Mo$_2$NiPtTi$_8$ (I4/mmm, no. 139) by HSE03 → volume 15.6 Å³/atom
trizinc divanadate (P-1, no. 2), under 5 GPa pressure by MACE-MPA-0 (machine-learned potential) → lowest optical phonon at the zone centre (negative if imaginary) 50.53 cm⁻¹
BrCl$_2$Rb (R-3m, no. 166) by TASK (remark: doubtful) → electron effective mass 2.01 m_e
SrPd2Ga (R-3m) by HSE06 → volume 22.2 Å³/atom
Nb2MnVPt4 (Cmmm) by AM05 → density of states within about 0.2 eV of the Fermi level 0.744 states/eV per atom, spin polarisation near the Fermi level 7.40 %, largest spin moment on one atom 2.904 μB
Ba2SrZn2 (P-3m1) by r2SCAN+D4 → formation energy -0.08 eV/atom
Ir$_4$Mg$_3$Zr (P4/mmm, no. 123) by SevenNet-0 (machine-learned potential) → lowest optical phonon at the zone centre (negative if imaginary) 53.82 cm⁻¹
Co$_2$ScTi (I4/mmm, no. 139) by PBEsol → magnetic moment 0.23 μB/atom
CuInMn$_2$S$_4$ (I-42m, no. 121), lattice fixed to that of CuMn$_2$InSe$_4$ by PBEsol+U → largest spin moment on one atom 4.558 μB
Al$_4$As$_3$In$_3$P$_4$ (R3m, no. 160), under 1 GPa pressure by HSE06 → volume 23.4 Å³/atom
FeMn$_3$Rh$_2$ (P4/mmm, no. 123) by PBEsol → density of states within about 0.2 eV of the Fermi level 0.809 states/eV per atom, spin polarisation near the Fermi level 73.20 %, shear modulus (Hill average) 103.2 GPa, Young's modulus (Hill average) 266.8 GPa, elastic constant C11 298.3 GPa, elastic constant C12 168.0 GPa
YAlN2 (P2/m) by AM05 → volume 11.5 Å³/atom
γ′-Ni3Al (Pm-3m), -0.8% biaxial strain in the (001) plane by MS0 → volume 10.7 Å³/atom
L10 FeNi, -3% strain applied along the [100] axis by optPBE-vdW → magnetic moment 1.59 μB/atom [experimental value: unstrained Fe0.5Ni0.5 (alloy, Fm-3m): saturation moment per atom 1.56 μB (single crystal, 300 K, disordered, volume magnetization)]
CuTiZr$_2$ (P4/mmm, no. 123) by AM05 → volume 18.1 Å³/atom
LiTaRuSn (F-43m) by r2SCAN → formation energy -0.40 eV/atom
La3Sb2Te (P-3m1) by PET-OMat-S (machine-learned potential) (remark: without LO-TO splitting) → highest zone-center phonon 140 cm-1
ordered In$_{0.5}$Al$_{0.5}$N (I-42d, no. 122), -0.5% strain applied along the [001] axis by vdW-DF-cx → volume 12.9 Å³/atom
HKSZn (R-3m, no. 166) by r2SCAN → electron effective mass 0.27 m_e
dinickel boride (I4/mcm, no. 140), under 3 GPa pressure by MS-PBEl → volume 8.5 Å³/atom [experimental value: Ni2B (I4/mcm) at ambient pressure: volume 8.82 Å³/atom (diffraction)]
ordered Cd$_{0.5}$Zn$_{0.5}$Te (Pmm2, no. 25) by HSE06 → lattice constant a 4.478 Å, lattice constant b 4.478 Å, lattice constant c 19.19 Å, density 5.604 g/cm³, mean distance to the nearest neighbour 2.729 Å, shortest distance from Te to its first shell of neighbours 2.682 Å
BaSc2Te4 (Cccm) by r2SCAN+SOC → calculated smallest direct gap 1.793 eV
HgMn$_3$SeTe$_3$ (P3m1, no. 156) by r2SCAN (remark: not the ground state; without LO-TO splitting) → highest zone-center phonon 221 cm-1
IrNiRu$_2$ (Pmm2, no. 25) by PBEsol → formation energy 0.05 eV/atom
SrIr2O6 (P-31m) by PBEsol → magnetic moment 0.03 μB/atom
InIrRhTi (I-4m2, no. 119), -1% (001) biaxial strain by PBEsol+DMFT → largest lasting moment of a d shell in the paramagnet 0.063 μB, largest instantaneous moment of a d shell 1.523 μB, mass enhancement of the quasiparticles 1.097
AgSb$_2$Sn (Cmmm, no. 65) by PBEsol (remark: without LO-TO splitting) → highest zone-center phonon 149 cm-1
Mg$_3$N$_3$Ta (Cmcm, no. 63) by HSE12 → calculated band gap 0.17 eV
AsHf$_2$ (I4/mmm, no. 139) by rMS-RPBEl → volume 19.3 Å³/atom
ordered Hf$_{0.75}$Ti$_{0.25}$Zn (Im-3m, no. 229) by PBEsol (remark: doubtful: the cell and its end members may not have kept one structure) → energy of mixing from TiZn and HfZn in the P4/mmm structure 14.55 meV/atom
PdTe2 (P-3m1) by LDA → volume 23.4 Å³/atom [experimental value: volume 23.90 Å³/atom (113 K, diffraction)]
LaAuIn5 (P4/mmm) by SevenNet-l3i5 (machine-learned potential) → elastic constant C44 8.82 GPa, Poisson's ratio (Hill average) 0.414, longitudinal speed of sound in a polycrystal 2.960 km/s, transverse speed of sound in a polycrystal 1.131 km/s, elastic Debye temperature 128.4 K